DFT results

Crystal	Symmetry	System	experimental value	Theory	Remark	Result
tetragonal BaGa2Ge2	I4/mmm, no. 139	-	-	mBEEF	-	calculated band gap 0.00 eV
hexagonal RbAlPH	P6_3mc, no. 186	-	-	rev-vdW-DF2	-	volume 21.8 Å³/atom
Ti4CuGaC2	P-6m2	-	-	HSE06 hybrid DFT	doubtful: it includes the strain energy of another functional's geometry	formation energy -0.69 eV/atom
Co4N	Pm-3m	-	-	optB86b-vdW	-	lowest optical phonon at the zone centre (negative if imaginary) 100.3 cm⁻¹
scheelite-type BaMoO4	I4_1/a, no. 88	-0.75% biaxial strain in the (001) plane	-	r2SCAN meta-GGA	-	lowest optical phonon at the zone centre (negative if imaginary) 75.63 cm⁻¹; mean electronic relative permittivity 3.389; long-wavelength refractive index (mean over directions) 1.841; birefringence (extraordinary less ordinary index) -0.006
rhombohedral Ga7P3Bi2Sb2	R3m, no. 160	-	-	PET-OMat-S (machine-learned potential)	-	shear modulus (Hill average) 26.73 GPa; Young's modulus (Hill average) 67.86 GPa; elastic constant C11 86.25 GPa; elastic constant C12 30.92 GPa; elastic constant C13 27.22 GPa; elastic constant C33 98.65 GPa
Ag2CuSbS4	I-42m	-	-	MS-B86bl	-	volume 22.8 Å³/atom
tetragonal ordered ZnS0.5Se0.25Te0.25	I-42m, no. 121	-	-	HSE06 hybrid DFT	-	calculated smallest direct gap 2.357 eV
orthorhombic Al2TaAsO8	Cmmm, no. 65	-	-	SevenNet-l3i5 (machine-learned potential)	without LO-TO splitting	highest zone-center phonon frequency 859 cm-1
tetragonal CaRuGa2	P4/mmm, no. 123	-	-	optB88-vdW	-	formation energy -0.38 eV/atom
tetragonal SiS2	I-42d	-0.8% biaxial strain in the (100) plane	-	SG4	-	energy relative to the unstrained cell 0.719 meV/atom; mean in-plane stress, positive in tension -0.583 GPa
tetragonal BaBiO2Cl	I4mm, no. 107	-	BaBiO2Cl (Cmcm): band gap = 3.71 eV (powder, UV-vis diffuse reflectance)	GW (G₀W₀@r²SCAN)	-	calculated band gap 2.83 eV